Calculations on Ge3Sn4 (space group P-3m1, No. 164) with BEEF-vdW (remark: doubtful: it includes the strain energy of another functional's geometry) yield an energy of formation of 0.21 eV per atom.

Calculations on SnGe (space group Amm2, No. 38) with PBEsol yield an energy of formation of 0.11 eV per atom.

Calculations on MgPtO3 (space group P6322) with MACE-MPA-0 (machine-learned potential) yield an energy of formation of -1.38 eV per atom.

Calculations on Cd3MgPo4 (space group P-43m, No. 215) with HSE06 yield an energy of formation of -0.51 eV per atom.

Calculations on AlZnRh2Fe2Ti2 (space group P-4m2, No. 115) with AM05 (remark: doubtful: it includes the strain energy of another functional's geometry) yield an energy of formation of -0.60 eV per atom.

Calculations on K2SeCl4I2 (space group I4/mmm, No. 139) with vdW-DF3-opt2 yield an energy of formation of -1.18 eV per atom.

Calculations on HgZn2S2Te (space group P3m1) with PET-OMAD-S (machine-learned potential) yield an energy of formation of -0.44 eV per atom.

With vdW-DF, we obtain for SnPt6Ta (space group P4/mmm, No. 123) an energy of formation of -0.48 eV per atom.

With MACE-MPA-0 (machine-learned potential), we obtain for GeSe2 (space group P41212, No. 92) an energy of formation of -0.22 eV per atom. In the lab, GeSe2 (phase not stated) shows a formation enthalpy of -90 kJ/mol, or -0.311 eV/atom (298 K).

Calculations on β-berlinite (AlPO4) with MACE-MPA-0 (machine-learned potential) yield an energy of formation of -2.83 eV per atom. Experiment gives AlPO4 (berlinite, hexagonal, P3121) a formation enthalpy of -1734 kJ/mol, or -2.995 eV/atom (298 K).

Calculations on Ag4Sn (space group R-3m) with RPA@r2SCAN (remark: doubtful: it includes the strain energy of another functional's geometry) yield an energy of formation of 0.08 eV per atom.

With r2SCAN+rVV10+SOC, we obtain for Ga4AuAgLa2 (space group Amm2, No. 38) an energy of formation of -0.65 eV per atom.

Calculations on Mn4CrNb5 (space group P4/mmm, No. 123) with vdW-DF2 (remark: doubtful: it includes the strain energy of another functional's geometry) yield an energy of formation of -0.08 eV per atom.

With PET-MAD-S 1.6 (machine-learned potential), we obtain for Ti8Cd (space group I4/mmm) an energy of formation of 0.00 eV per atom.

Calculations on NiCo3Ir (space group Imm2, No. 44) with PET-OMat-S (machine-learned potential) yield an energy of formation of 0.04 eV per atom.

With r2SCAN+D3(BJ), we obtain for Ta2TiHfSe2Te6 (space group P1, No. 1) an energy of formation of -0.75 eV per atom.

Calculations on CoOsCaC2 (space group I-4m2, No. 119) with LDA yield an energy of formation of 0.05 eV per atom.

Calculations on Ta2Nb2SSe7 (space group P3m1, No. 156) with r2SCAN+D3(BJ) yield an energy of formation of -0.97 eV per atom.

Calculations on TiCs2ClBr5 (space group I4mm, No. 107) with HSE06 yield an energy of formation of -1.78 eV per atom.

Calculations on BiInNaH (space group P63mc, No. 186) with AM05 (remark: doubtful: it includes the strain energy of another functional's geometry) yield an energy of formation of -0.11 eV per atom.

With PBEsol, we obtain for LaPtAu2 (space group C2/c) an energy of formation of -0.75 eV per atom.

With r²SCAN, we obtain for InAlW2O8 (space group Cm, No. 8) an energy of formation of -2.39 eV per atom.

With rSCAN, we obtain for PtCe (space group R-3m, No. 166) (remark: doubtful: it includes the strain energy of another functional's geometry) an energy of formation of -0.41 eV per atom. As measured, PtCe (Cmcm) has a formation enthalpy of -1.076 eV/atom (298 K, high temperature calorimetry).

Calculations on BaGa2B2S7 (space group R32) with PBEsol yield an energy of formation of -0.71 eV per atom.

Calculations on Ag8Pd (space group P-3m1) with vdW-DF-cx (remark: doubtful: it includes the strain energy of another functional's geometry) yield an energy of formation of -0.01 eV per atom.

Calculations on GaAl7P2As6 (space group Pmm2, No. 25) with PET-MAD-S 1.6 (machine-learned potential) yield an energy of formation of -0.62 eV per atom.

Calculations on YTiZr6Cu4 (space group I4mm) with HSE06 yield an energy of formation of -0.07 eV per atom.

Calculations on Nb2Mg4O9 (space group P3, No. 143) with PBEsol yield an energy of formation of -2.73 eV per atom. As measured, Nb2Mg4O9 (P-3c1) has a formation enthalpy of -4424 kJ/mol (powder, DSC heat of reaction of MgO with Nb2O5).

With PBEsol, we obtain for Mo2CrNiN (space group P4/mmm) an energy of formation of -0.17 eV per atom.

Calculations on Ni3Co5Ru2 (space group P3m1, No. 156) with PET-OMat-S (machine-learned potential) yield an energy of formation of 0.10 eV per atom.

Calculations on MoTa4Ti (space group F-43m, No. 216) with PET-OMat-S (machine-learned potential) yield an energy of formation of 0.26 eV per atom.

With TM, we obtain for Ge2Si (space group I4/mmm) (started as I4/mmm) an energy of formation of 0.34 eV per atom.